Q: What does HSE give for BiCoTeO<sub>6</sub> (space group P-31c)?
A: The theoretical minimum direct energy gap is 3.36 eV.

Q: What does HSE give for ZrNiSi (space group F-43m)?
A: The theoretical minimum direct energy gap is 1.37 eV and the theoretical E<sub>g</sub>^SOC is 0.99 eV.

Q: What does HSE give for CaBi<sub>2</sub>O<sub>6</sub> (space group P-31m)?
A: The theoretical minimum direct energy gap is 2.83 eV.

Task: estimate the HSE result for LiSr2Zn2GaN4 (space group C2/m).
Answer: theoretical minimum direct energy gap 1.92 eV and theoretical E<sub>g</sub>^SOC 1.92 eV

Task: estimate the HSE result for Ga<sub>7</sub>Se<sub>10</sub> (space group R32).
Answer: theoretical minimum direct energy gap 2.58 eV and theoretical E<sub>g</sub>^SOC 2.52 eV

Task: estimate the HSE result for Ge<sub>7</sub>As<sub>5</sub> (space group C2/m).
Answer: theoretical minimum direct energy gap 1.90 eV and theoretical E<sub>g</sub>^SOC 1.70 eV

Q: What does HSE give for Tb(SH)<sub>3</sub> (space group P6<sub>3</sub>/m) (remark: 4f levels left out)?
A: The theoretical minimum direct energy gap is 3.16 eV and the theoretical E<sub>g</sub>^SOC is 3.14 eV.

Q: What does optB86b-vdW give for SbSe<sub>2</sub> (space group C2/m)?
A: The theoretical minimum direct energy gap is 0.56 eV.

Q: What does HSE give for HgCd<sub>2</sub>S<sub>3</sub> (space group Cc)?
A: The theoretical minimum direct energy gap is 1.52 eV.

Task: estimate the r²SCAN result for Sr3Hf2Ta2N8 (space group C2/m).
Answer: theoretical minimum direct energy gap 0.34 eV

When ZnTa2O6 (Pbcn) is measured, the band gap is 4.36 eV.
Q: What does HSE give for ZnTa<sub>2</sub>O<sub>6</sub> (space group P4<sub>2</sub>/mnm)?
A: The theoretical minimum direct energy gap is 4.51 eV, the theoretical E<sub>g</sub>^SOC is 4.51 eV, the crystallographic density D<sub>x</sub> is 8.40 g/cm^3 and the formation energy ΔE<sub>cp</sub> relative to the most competing phases is 5 meV atom⁻¹.

Measurements on GeO2 (P42/mnm) find a band gap of 4.68 eV (rutile), an optical gap of 5.35 eV (rutile, direct-allowed transition) and a density of 6.28 g/cm³ (tetragonal, single crystal).
Q: What does HSE give for rutile GeO2 (space group P42/mnm)?
A: The theoretical minimum direct energy gap is 3.82 eV, the theoretical E<sub>g</sub>^SOC is 3.82 eV, the crystallographic density D<sub>x</sub> is 6.25 g/cm^3 and the formation energy ΔE<sub>cp</sub> relative to the most competing phases is -457 meV atom⁻¹.

As measured, BiSb3Te6 (alloy, R-3m) has a band gap of 0.17 eV (FTIR absorption edge).
Q: What does HSE give for BiSb<sub>3</sub>Te<sub>6</sub> (space group R3m)?
A: The theoretical minimum direct energy gap is 0.55 eV and the theoretical E<sub>g</sub>^SOC is 0.12 eV.

Task: estimate the HSE result for CaY<sub>2</sub>Se<sub>4</sub> (space group I-42d).
Answer: theoretical minimum direct energy gap 2.62 eV

Task: estimate the r²SCAN result for TlPb3HfNb3O13 (space group R3).
Answer: theoretical minimum direct energy gap 2.83 eV

Q: What does HSE give for Ba<sub>2</sub>TiSnO<sub>6</sub> (space group Fm-3m)?
A: The theoretical minimum direct energy gap is 4.63 eV, the theoretical E<sub>g</sub>^SOC is 4.57 eV, the crystallographic density D<sub>x</sub> is 6.72 g/cm^3 and the formation energy ΔE<sub>cp</sub> relative to the most competing phases is -1 meV atom⁻¹.

Task: estimate the r²SCAN+rVV10 result for chalcopyrite LiAlTe<sub>2</sub>.
Answer: theoretical minimum direct energy gap 2.67 eV

Q: What does HSE give for Sr<sub>8</sub>O<sub>7</sub>(O<sub>2</sub>) (space group R-3m)?
A: The theoretical minimum direct energy gap is 4.78 eV.

Q: What does HSE give for La3AlO6 (space group Cmc21)?
A: The theoretical minimum direct energy gap is 5.89 eV, the theoretical E<sub>g</sub>^SOC is 5.84 eV, the crystallographic density D<sub>x</sub> is 5.79 g/cm^3 and the formation energy ΔE<sub>cp</sub> relative to the most competing phases is 20 meV atom⁻¹.

Task: estimate the r²SCAN+rVV10 result for UNF3 (space group R-3c).
Answer: theoretical minimum direct energy gap 1.73 eV

Task: estimate the r²SCAN+U result for KMn<sub>2</sub>(PO<sub>4</sub>)<sub>3</sub> (space group R-3c).
Answer: theoretical minimum direct energy gap 1.46 eV

Q: What does HSE give for Hg<sub>3</sub>BeS<sub>4</sub> (space group I-42m)?
A: The theoretical minimum direct energy gap is 1.38 eV and the theoretical E<sub>g</sub>^SOC is 1.37 eV.

Measurements on CdSe (P63mc) find a band gap of 1.8 eV (0 K). Measurements on CdSe (cadmoselite, wurtzite type, P63mc) find a density of 5.66 g/cm³ (X-ray density).
Task: estimate the HSE result for CdSe (space group Fm-3m).
Answer: theoretical minimum direct energy gap 1.80 eV, crystallographic density D<sub>x</sub> 6.92 g/cm^3 and formation energy ΔE<sub>cp</sub> relative to the most competing phases 154 meV atom⁻¹

Q: What does HSE give for Sr<sub>6</sub>ZrO<sub>8</sub> (space group Fm-3m)?
A: The theoretical minimum direct energy gap is 5.32 eV and the theoretical E<sub>g</sub>^SOC is 5.29 eV.